Calculated properties

1. ZrTa2Si3 in P-3m1: MACE-MPA-0 (machine-learned potential) shear modulus (Hill average) 81.21 GPa, Young's modulus (Hill average) 200.6 GPa, elastic constant C11 220.8 GPa, elastic constant C12 43.34 GPa, elastic constant C13 102.7 GPa, elastic constant C33 202.6 GPa
2. MoTaTi2Si4 in No. 25: SevenNet-l3i5 (machine-learned potential) shear modulus (Hill average) 53.67 GPa, Young's modulus (Hill average) 142.8 GPa
3. GaAlBAs3 in P3m1: SevenNet-0 (machine-learned potential) shear modulus (Hill average) 32.49 GPa, Young's modulus (Hill average) 84.71 GPa, elastic constant C11 108.4 GPa, elastic constant C12 47.84 GPa, elastic constant C13 45.69 GPa, elastic constant C33 159.9 GPa
4. NaCl-type gallium nitride: LDA shear modulus (Hill average) 163.0 GPa, Young's modulus (Hill average) 399.8 GPa, elastic constant C11 379.9 GPa, elastic constant C12 175.4 GPa, elastic constant C44 222.8 GPa [lab value: GaN (P63mc): shear modulus = 120 GPa (isotropic average), Young's modulus = 295 GPa (nanoindentation)]
5. hafnium oxide in No. 205: PBEsol shear modulus (Hill average) 107.9 GPa, Young's modulus (Hill average) 284.1 GPa, elastic constant C11 423.2 GPa, elastic constant C12 176.5 GPa, elastic constant C44 98.63 GPa [lab value: HfO2 (P21/c): shear modulus = 109.2 GPa (powder, sonic resonance at room temperature), Young's modulus = 283.6 GPa (powder, sonic resonance at room temperature)]
6. VCoSi in F-43m: PBEsol shear modulus (Hill average) 112.4 GPa, Young's modulus (Hill average) 285.9 GPa, elastic constant C11 348.2 GPa, elastic constant C12 139.8 GPa, elastic constant C44 118.2 GPa
7. Cu2InScO4 in P2/m: MACE-MPA-0+D3(BJ) (machine-learned potential) shear modulus (Hill average) 35.90 GPa, Young's modulus (Hill average) 98.64 GPa, Poisson's ratio (Hill average) 0.374, longitudinal speed of sound in a polycrystal 5.734 km/s, transverse speed of sound in a polycrystal 2.574 km/s, elastic Debye temperature 363.6 K
8. SnSi3O8 in No. 10: MACE-MPA-0+D3(BJ) (machine-learned potential) shear modulus (Hill average) 165.4 GPa, Young's modulus (Hill average) 410.3 GPa, Poisson's ratio (Hill average) 0.240, longitudinal speed of sound in a polycrystal 9.738 km/s, transverse speed of sound in a polycrystal 5.692 km/s, elastic Debye temperature 904.5 K
9. V2TaNbO8 in Imm2: PET-OMat-S (machine-learned potential) shear modulus (Hill average) 82.25 GPa, Young's modulus (Hill average) 217.1 GPa, Poisson's ratio (Hill average) 0.320, longitudinal speed of sound in a polycrystal 7.188 km/s, transverse speed of sound in a polycrystal 3.698 km/s, elastic Debye temperature 544.8 K
10. Ta2Nb2AsP3 in C2: PET-OMAD-S (machine-learned potential) shear modulus (Hill average) 95.88 GPa, Young's modulus (Hill average) 244.9 GPa
11. Ba3TaSn2O9 in P4/mmm: SevenNet-0 (machine-learned potential) shear modulus (Hill average) 74.84 GPa, Young's modulus (Hill average) 183.9 GPa, elastic constant C11 239.2 GPa, elastic constant C12 68.60 GPa, elastic constant C13 54.66 GPa, elastic constant C33 191.0 GPa
12. TiInO3 in R3c: PET-OMat-S (machine-learned potential) shear modulus (Hill average) 50.25 GPa, Young's modulus (Hill average) 132.0 GPa, elastic constant C11 216.2 GPa, elastic constant C12 94.15 GPa, elastic constant C13 87.72 GPa, elastic constant C33 128.4 GPa
13. W2BSi in No. 187, fixed W2CSi cell: PET-MAD-S 1.6 (machine-learned potential) shear modulus (Hill average) 150.7 GPa, Young's modulus (Hill average) 384.0 GPa, elastic constant C11 430.2 GPa, elastic constant C12 182.8 GPa, elastic constant C13 222.7 GPa, elastic constant C33 438.5 GPa
14. C15 NaPt2 in Fd-3m: r2SCAN shear modulus (Hill average) 70.83 GPa, Young's modulus (Hill average) 180.1 GPa, elastic constant C11 202.5 GPa, elastic constant C12 95.89 GPa, elastic constant C44 85.67 GPa, Poisson's ratio (Hill average) 0.272
15. rock salt lead telluride in No. 225: PET-OMAD-S (machine-learned potential) shear modulus (Hill average) 19.66 GPa, Young's modulus (Hill average) 50.58 GPa, elastic constant C11 114.5 GPa, elastic constant C12 1.84 GPa, elastic constant C44 7.91 GPa, Poisson's ratio (Hill average) 0.286 [lab value: shear modulus = 21.1 GPa (300 K, ultrasonic pulse-echo), Young's modulus = 54.1 GPa (300 K, ultrasonic pulse-echo), C11 = 108 GPa (NaCl structure, single crystal, 298 K, ultrasonic), C12 = 7.7 GPa (altaite, 298 K), C44 = 13.43 GPa (single crystal, 303.2 K), Poisson's ratio = 0.28 (300 K, ultrasonic pulse-echo)]
16. yttrium orthoaluminate in No. 74: MACE-MPA-0 (machine-learned potential) shear modulus (Hill average) 82.04 GPa, Young's modulus (Hill average) 213.5 GPa, energy relative to the Pm-3m structure -93.79 meV/atom, Poisson's ratio (Hill average) 0.301, longitudinal speed of sound in a polycrystal 7.429 km/s, transverse speed of sound in a polycrystal 3.963 km/s [lab value: YAlO3 (Pnma): longitudinal speed of sound = 8.13 km/s (at room temperature, from the elastic moduli and density); YAlO3 (perovskite structure, Pnma): transverse speed of sound = 4.57 km/s (polycrystal)]
17. Sr2MgOsO6 in Fm-3m: MACE-MPA-0 (machine-learned potential) shear modulus (Hill average) 69.31 GPa, Young's modulus (Hill average) 175.0 GPa, elastic constant C11 214.9 GPa, elastic constant C12 76.43 GPa, elastic constant C44 69.34 GPa
18. SnGe in P63mc: r2SCAN shear modulus (Hill average) 36.15 GPa, Young's modulus (Hill average) 89.03 GPa, elastic constant C11 107.9 GPa, elastic constant C12 33.67 GPa, elastic constant C13 21.87 GPa, elastic constant C33 126.7 GPa
19. wurtzite GaAs in P63mc: GFN1-xTB (tight binding) shear modulus (Hill average) 30.18 GPa, Young's modulus (Hill average) 76.75 GPa, energy relative to the zinc blende structure 3.66 meV/atom, Poisson's ratio (Hill average) 0.272, Vickers hardness (empirical estimate) 4.557 GPa, longitudinal speed of sound in a polycrystal 4.391 km/s [lab value: GaAs (F-43m): Young's modulus = 116 GPa, Poisson's ratio = 0.24, microindentation hardness = 721 kgf/mm²; GaAs (cubic, F-43m): longitudinal speed of sound = 5.2 km/s; GaAs (phase not stated): shear modulus = 46.6 GPa (isotropic average)]
20. ε-cobalt monosilicide: PBE shear modulus (Hill average) 116.7 GPa, Young's modulus (Hill average) 297.4 GPa, elastic constant C11 367.7 GPa, elastic constant C12 145.6 GPa, elastic constant C44 120.6 GPa, Poisson's ratio (Hill average) 0.274 [lab value: C11 = 345.3 GPa (single crystal, 300 K), C12 = 133.2 GPa (single crystal, 6.5 K, sound velocities), C44 = 115.9 GPa (single crystal, 300 K)]
21. ZrOSe in P4/nmm: SevenNet-0 (machine-learned potential) shear modulus (Hill average) 51.17 GPa, Young's modulus (Hill average) 137.6 GPa, elastic constant C11 240.3 GPa, elastic constant C12 149.6 GPa, elastic constant C13 117.7 GPa, elastic constant C33 148.2 GPa
22. rutile-type nickel fluoride: PBE shear modulus (Hill average) 40.67 GPa, Young's modulus (Hill average) 108.7 GPa, largest spin moment on one atom 1.631 μB, Poisson's ratio (Hill average) 0.336, longitudinal speed of sound in a polycrystal 5.940 km/s, transverse speed of sound in a polycrystal 2.951 km/s [lab value: shear modulus = 45.9 GPa (rutile, 300 K, Hill average from single-crystal elastic constants, ultrasonic pulse), ordered moment = 2 μB (rutile, for Ni), Poisson's ratio = 0.331 (rutile, 300 K, Hill average from single-crystal elastic constants, ultrasonic pulse), longitudinal speed of sound = 6.147 km/s (rutile, 300 K, isotropic Hill average from single-crystal elastic constants, ultrasonic pulse), transverse speed of sound = 3.088 km/s (rutile, 300 K, isotropic Hill average from single-crystal elastic constants, ultrasonic pulse)]
23. Al2AsSb in No. 156: PET-OMat-S (machine-learned potential) shear modulus (Hill average) 32.01 GPa, Young's modulus (Hill average) 80.84 GPa, elastic constant C11 102.6 GPa, elastic constant C12 38.35 GPa, elastic constant C13 27.99 GPa, elastic constant C33 117.0 GPa
24. CuAu-ordered CuInTe2 in P-4m2: PET-OMAD-S (machine-learned potential) shear modulus (Hill average) 17.43 GPa, Young's modulus (Hill average) 46.70 GPa, energy relative to the P3m1 structure -44.83 meV/atom [lab value: CuInTe2 (chalcopyrite, I-42d): Young's modulus = 64 GPa (ultrasound)]
25. NbTaAg2O6 in No. 38: SevenNet-0 (machine-learned potential) shear modulus (Hill average) 13.71 GPa, Young's modulus (Hill average) 38.42 GPa
26. Ir8GeSi7 in No. 146: SevenNet-l3i5 (machine-learned potential) shear modulus (Hill average) 35.15 GPa, Young's modulus (Hill average) 100.6 GPa, elastic constant C11 299.1 GPa, elastic constant C12 228.8 GPa, elastic constant C13 208.1 GPa, elastic constant C33 287.5 GPa
27. SnTi2O6 in C2: PBEsol shear modulus (Hill average) 8.59 GPa, Young's modulus (Hill average) 17.72 GPa, Poisson's ratio (Hill average) 0.032, longitudinal speed of sound in a polycrystal 2.412 km/s, transverse speed of sound in a polycrystal 1.677 km/s
28. PtNb3Si4 in No. 6: MACE-MPA-0 (machine-learned potential) shear modulus (Hill average) 37.35 GPa, Young's modulus (Hill average) 104.5 GPa
29. AlGaSc2O6 in No. 8: SevenNet-0 (machine-learned potential) shear modulus (Hill average) 58.57 GPa, Young's modulus (Hill average) 151.8 GPa, Poisson's ratio (Hill average) 0.296, longitudinal speed of sound in a polycrystal 7.014 km/s, transverse speed of sound in a polycrystal 3.776 km/s, elastic Debye temperature 557.3 K
30. ZnCdTe2 in No. 156: Stillinger-Weber (force field) shear modulus (Hill average) 20.41 GPa, Young's modulus (Hill average) 53.70 GPa, elastic constant C11 83.27 GPa, elastic constant C12 37.09 GPa, elastic constant C13 30.84 GPa, elastic constant C33 73.93 GPa
31. zinc selenide in No. 186, fixed ZnS cell: PBE shear modulus (Hill average) 22.34 GPa, Young's modulus (Hill average) 62.72 GPa, elastic constant C11 138.4 GPa, elastic constant C12 99.00 GPa, elastic constant C13 83.20 GPa [lab value: unstrained ZnSe (F-43m): shear modulus = 29.1 GPa, Young's modulus = 70.3 GPa (polycrystal, CVD material)]
32. NbZr3Hf2N6 in No. 156: PET-OMAD-S (machine-learned potential) shear modulus (Hill average) 144.2 GPa, Young's modulus (Hill average) 361.6 GPa, elastic constant C11 446.4 GPa, elastic constant C12 154.2 GPa, elastic constant C13 136.8 GPa, elastic constant C33 456.6 GPa